Computed values

Formula  Space group  System  Method  Remark  Result  experiment
Mg4As2O9  P-3c1  P-3c1 order with 67% unlike pairs  DFT (PBE)  -  density 4.229 g/cc; average nearest-neighbor distance 1.904 Å; unit-cell parameter a 5.115 Å; lattice parameter c 13.55 Å  -
YScInN3  P3m1, #156  under biaxial strain of -2.4% in the (11-20) plane  B3LYP  -  calculated min. direct gap 3.637 eV  -
GeSi5C5Sn  P3m1  +1.2% biaxial strain in the (0001) plane  DFT-LDA  -  electronic density of states near the Fermi level (within about 0.4 eV) 0.160 states/eV per atom  -
dichromium tritelluride  R-3, #148  +2.4% axial strain in the [0001] direction  SevenNet-l3i5 (machine-learned potential)  -  volume per atom 26 A^3/atom  unstrained Cr2Te3 (P-31c): volume 24.27 Å³/atom (diffraction)
tetragonal magnesium difluoride  -  under biaxial strain of -2.4% in the (001) plane  DFT (PBEsol)  -  calculated min. direct gap 7.050 eV  unstrained MgF2 (P42/mnm): optical gap 11.8 eV (single crystal, approximate one-photon absorption edge)
Zn2InMn3O8  R-3m  -  PBE+U  -  formation energy -1.9 eV atom⁻¹  -
ordered Ga0.5Al0.5N  P3m1, #156  under biaxial strain of -1% in the (0001) plane  PET-OMat-S (machine-learned potential)  -  volume per atom 11 A^3/atom  -
Cd4V2O7  Cmce  -  DFT (r2SCAN)  -  highest spin magnetic moment among all atomic sites 1.760 μ_B  -
lead zirconate titanate 50/50  Pmm2, #25  under biaxial strain of +4.5% in the (001) plane  DFT (PBEsol)  doubtful: the cells may differ in a second way, such as a distortion that only some of them made, so their differences needn't come from the stated change  electron effective mass 1.23 m0  -
Zn4S2SeTe  Pmm2, #25  -3% biaxial strain parallel to (010), zero out-of-plane strain  DFT (PBEsol)  doubtful  reciprocal of the direction-averaged inverse hole effective mass 0.285 m0  -
In3BN4  P3m1, #156  -  MACE-MPA-0 (machine-learned potential)  without LO-TO splitting  highest-frequency Γ mode without LO–TO splitting 1068 cm^-1  -
NiZnS2  C2/m, #12  -  PW91  without LO-TO splitting  highest-frequency Γ mode without LO–TO splitting 352 cm^-1  -